compound & symmetry & case & theory & remark & result & experiment \\
\hline
AlGaN2 & R3m, no. 160 & - & rev-vdW-DF2 & - & direction-averaged hole mass m_h (harmonic mean) 0.504 mₑ & - \\
ZnHgSSe & R3m, no. 160 & - & HSE06 hybrid DFT & - & calculated minimum direct band gap 0.811 eV & - \\
Al3NiAgIr & P4mm, no. 99 & - & DFT (PBEsol) & - & electrical resistivity at 300 K 10.1 μΩ-cm & - \\
ZrHfCN & P3m1, no. 156 & - & r2SCAN meta-GGA & - & E_f -1.37 eV atom⁻¹ & - \\
wurtzite cadmium(II) sulfide & P6_3mc, no. 186 & at 1.5 GPa & HSE06@PBE & - & calculated VBM–CBM gap 2.17 eV & CdS (hexagonal, P63mc) at ambient pressure: band gap = 2.42 eV \\
shandite Sn2Ni3S2 & - & - & DFT (PBEsol) & - & electrical resistivity at 300 K 42.7 μΩ-cm & resistivity = 40 μΩ cm (polycrystal, 98% dense, 300 K, Linseis LSR3-800) \\
inverse perovskite barium lithium fluoride & - & at 2 GPa & PBE0@PBE & - & calculated minimum direct band gap 9.721 eV & LiBaF3 (Pm-3m) at ambient pressure: optical gap = 10.08 eV (single crystal, VUV absorption edge) \\
MgPb2S2Se & P-3m1, no. 164 & on the lattice of Pb2CdS2Se & PBE0 & - & calculated minimum direct band gap 1.925 eV & - \\
AlB2N2P & P3m1, no. 156 & +1.5% biaxial strain in the (0001) plane & DFT-LDA & - & strain energy per atom 5.847 meV per atom; mean in-plane stress σ_∥ (positive = tensile) 6.548 GPa & - \\
Be2CaP2 & P-3m1, no. 164 & on the lattice of CaBe2As2 & HSE06@PBE & - & calculated VBM–CBM gap 1.60 eV & - \\
RbBi2 & Fd-3m & - & SCAN & doubtful & DOS within ~0.2 eV of E_F 0.286 states/eV per atom & - \\
PdNiSc2Sb2 & P-4m2, no. 115 & - & DFT (PBEsol) & - & S-wave velocity of the polycrystalline material 2.915 km/s; Debye temperature from elastic wave velocities 358.5 K & - \\
MoNb & P4/nmm, no. 129 & 2 + 2 superlattice & MACE-MPA-0 (machine-learned potential) & - & G_VRH 65.99 GPa; E_Hill 181.6 GPa; Voigt-Reuss-Hill Poisson ratio ν_VRH 0.376; polycrystalline longitudinal sound velocity 5.965 km/s; S-wave velocity of the polycrystalline material 2.662 km/s; Debye temperature from elastic wave velocities 348.9 K & Nb0.5Mo0.5 (alloy, bcc, Im-3m): Debye temperature = 380 K (calorimetric) \\
wurtzite boron monophosphide & - & +2% biaxial strain in the (0001) plane & DFT (PBEsol) & - & out-of-plane strain ε_⊥ for the (0001) orientation -0.218 % & - \\
AlGaSb2 & P-4m2, no. 115 & - & DFT (PBEsol) & - & ρ 4.876 g/cc; mean nearest-neighbor separation 2.658 Å; length of lattice vector a 4.349 Å; c lattice constant 12.25 Å; mean bond length between the Sb site and its 4 nearest neighbours 2.660 Å & - \\
Hg4TeSe3 & P-43m, no. 215 & - & PET-OMAD-S (machine-learned potential) & - & B_0 47 GPa & - \\
zinc monoselenide & - & +2% uniaxial strain along [001] & HSE06@PBE & - & calculated VBM–CBM gap 2.31 eV & unstrained ZnSe (F-43m): band gap = 2.58 eV (298 K) \\
ZrSiC2 & R3m & +2.25% uniaxial strain along [0001] & mBJ & - & direction-averaged hole mass m_h (harmonic mean) 0.752 mₑ & - \\
AlGa3P4 & I-42m, no. 121 & on the lattice of Ga3AlAs4 & PBEsol+D3(BJ) & doubtful & electron effective mass m* 0.10 mₑ & - \\
AlB2-type tantalum diboride & - & +5.4% shear strain between [1-100] and [0001] & r2SCAN meta-GGA & without LO-TO splitting & highest phonon wavenumber at q = 0 (without LO–TO splitting) 816 cm^-1 & - \\
Hg2Ge & Fm-3m, no. 225 & - & DFT (PBEsol) & - & DOS within ~0.2 eV of E_F 0.369 states/eV per atom; ⟨v_F⟩ 9.567 10⁵ m/s; G_VRH 2.61 GPa; E_Hill 7.72 GPa; second-order elastic constant C11 63.84 GPa; second-order elastic constant C12 50.12 GPa & - \\
Li3As & Fm-3m & - & DFT (PBEsol) & without LO-TO splitting & highest phonon wavenumber at q = 0 (without LO–TO splitting) 384 cm^-1 & - \\
hexagonal InGaO3 & P63/mmc & at 6 GPa & DFT (PBEsol) & - & length of lattice vector a 3.297 Å; c lattice constant 11.93 Å; ρ 6.875 g/cc; mean nearest-neighbor separation 1.972 Å; minimum distance from O to its nearest neighbors 1.903 Å; first-shell O bond distance (max.) 2.171 Å & InGaO3 (P63/mmc) at ambient pressure: a = 3.31, c = 12.039 Å (database record of J. Inorg. Nucl. Chem. 30) \\
CuLi2Sb & F-43m, no. 216 & - & rVV10 & - & V/N 16.4 Å3/atom & - \\